{"formula": "Cu2SiS3", "sg": "Cmc21, no. 36", "xc": "mBEEF", "computed largest energy gap near the Fermi level [eV]": 1.669, "computed ε(lowest unoccupied) − ε(highest occupied) [eV]": 1.669, "measured": "Cu2SiS3 (phase not stated): band gap 2.56 eV"}
{"formula": "ZrSn2S4Se2", "sg": "C2/m", "case": "Te substituting for Se, 1 in 12", "xc": "DD-r2SCANH", "computed largest energy gap near the Fermi level [eV]": 1.236, "computed ε(lowest unoccupied) − ε(highest occupied) [eV]": 1.236}
{"formula": "Sn5S8Se2", "sg": "P-3m1, no. 164", "case": "neutral antisite sulfur on the selenium sublattice, 45-atom cell", "xc": "HSE06+D3(BJ)", "computed largest energy gap near the Fermi level [eV]": 1.539, "computed ε(lowest unoccupied) − ε(highest occupied) [eV]": 1.539, "measured": "undoped SnS1.6Se0.4 (alloy, P-3m1): band gap 1.9 eV (300 K, piezoreflectance)"}
{"formula": "BeP2 (beryllium phosphide)", "sg": "C2/c, no. 15", "case": "phosphorus-site antimony (site 2 of 5), 3.12% Sb", "xc": "HSE06", "computed largest energy gap near the Fermi level [eV]": 1.485, "computed ε(lowest unoccupied) − ε(highest occupied) [eV]": 1.485}
{"formula": "scheelite-type ZrGeO4", "case": "germanium-site selenium, 1 in 4", "xc": "M05", "computed largest energy gap near the Fermi level [eV]": 5.140, "computed ε(lowest unoccupied) − ε(highest occupied) [eV]": 5.140}
{"formula": "ScIn2N3 (scandium indium nitride)", "sg": "Immm, no. 71", "case": "indium-site mercury, 1 in 10", "xc": "GGA-PBEsol", "computed largest energy gap near the Fermi level [eV]": 0.572, "computed ε(lowest unoccupied) − ε(highest occupied) [eV]": 0.000}
{"formula": "ZnTe", "sg": "F-43m", "case": "Si substituting for Zn, 1 in 16", "xc": "HSE06", "computed largest energy gap near the Fermi level [eV]": 1.202, "computed ε(lowest unoccupied) − ε(highest occupied) [eV]": 1.202, "measured": "undoped ZnTe (F-43m): band gap 2.3 eV (bulk)"}
{"formula": "Rb3KAg2P2 (rubidium potassium silver phosphide)", "sg": "Pm, no. 6", "xc": "HSE06", "computed largest energy gap near the Fermi level [eV]": 1.806, "computed ε(lowest unoccupied) − ε(highest occupied) [eV]": 1.806}
{"formula": "Cd3AsCl2Br", "sg": "Pm, no. 6", "xc": "GGA-PBEsol", "computed largest energy gap near the Fermi level [eV]": 0.728, "computed ε(lowest unoccupied) − ε(highest occupied) [eV]": 0.728}
{"formula": "KCu2TaSe4 (potassium copper tantalum selenide)", "sg": "Pm, no. 6", "case": "neutral antisite copper on the tantalum sublattice, 32-atom cell", "xc": "r2SCAN+SOC", "computed largest energy gap near the Fermi level [eV]": 1.535, "computed ε(lowest unoccupied) − ε(highest occupied) [eV]": 0.086}
{"formula": "Cs2RhF4Cl2", "sg": "I4/mmm, no. 139", "case": "neutral missing cesium atom, 36-atom cell", "xc": "HSE06", "remark": "doubtful", "computed largest energy gap near the Fermi level [eV]": 1.729}
{"formula": "TiSi2C3", "sg": "Cm, no. 8", "case": "silicon-site aluminum (site 1 of 4), 1 in 16", "xc": "GGA-PBEsol", "remark": "doubtful: the cell isn't fully relaxed", "computed largest energy gap near the Fermi level [eV]": 1.389, "computed ε(lowest unoccupied) − ε(highest occupied) [eV]": 0.000}
{"formula": "PNF2", "sg": "Cmc21, no. 36", "xc": "optB88-vdW", "computed largest energy gap near the Fermi level [eV]": 5.830, "computed ε(lowest unoccupied) − ε(highest occupied) [eV]": 5.830}
{"formula": "W3MoSe2Te6", "sg": "P-6m2, no. 187", "case": "neutral antisite tellurium on the selenium sublattice, 36-atom cell", "xc": "r²SCAN", "computed largest energy gap near the Fermi level [eV]": 0.544, "computed ε(lowest unoccupied) − ε(highest occupied) [eV]": 0.544}
{"formula": "Sn2GeSi2", "sg": "P1, no. 1", "case": "silicon-site arsenic (site 2 of 4), 1 in 12", "xc": "HSE06", "computed largest energy gap near the Fermi level [eV]": 0.594, "computed ε(lowest unoccupied) − ε(highest occupied) [eV]": 0.000}
{"formula": "Mg2CdS2Se", "sg": "Cmc21, no. 36", "case": "magnesium-site antimony, 1 in 12", "xc": "r²SCAN", "remark": "doubtful", "computed largest energy gap near the Fermi level [eV]": 0.871}